Calculated properties

Crystal & Space group & System & Method & Result & experiment \\
\hline
tetragonal Ba2Hf3O9Pb & P4/mmm, tetragonal & 4 GPa & GGA-PBE & a-axis lattice constant 4.148 Å; cell parameter along the c axis 12.44 Å; ρ 9.013 g/cm3; avg. NN distance r_NN 2.241 Å; average distance from the Ba site to its 12 nearest neighbors 2.935 Å & - \\
ZrNiAl-type LaPtSn & - & - & GGA-PBE & a-axis lattice constant 7.726 Å; cell parameter along the c axis 4.213 Å; ρ 10.36 g/cm3; avg. NN distance r_NN 2.972 Å & a = 7.626, c = 4.186 Å (Guinier X-ray powder diffraction) \\
sarcopside-type Ni3O8P2 & - & - & GGA-PBEsol & a-axis lattice constant 5.770 Å; lattice parameter b 4.664 Å; cell parameter along the c axis 10.06 Å; ρ 4.490 g/cm3; avg. NN distance r_NN 1.660 Å; conventional unit-cell parameter β 91.12 deg & a = 5.831, b = 4.698, c = 10.11 Å (powder X-ray Rietveld refinement, on the paper's own axes) \\
monoclinic AlB7N8 & Cm, monoclinic & biaxially strained by +2% in the (001) plane & GGA-PBE & a-axis lattice constant 11.77 Å; lattice parameter b 2.681 Å; cell parameter along the c axis 8.783 Å; ρ 3.318 g/cm3; avg. NN distance r_NN 1.584 Å; shortest Al–neighbor distance in the first coordination shell 1.791 Å & - \\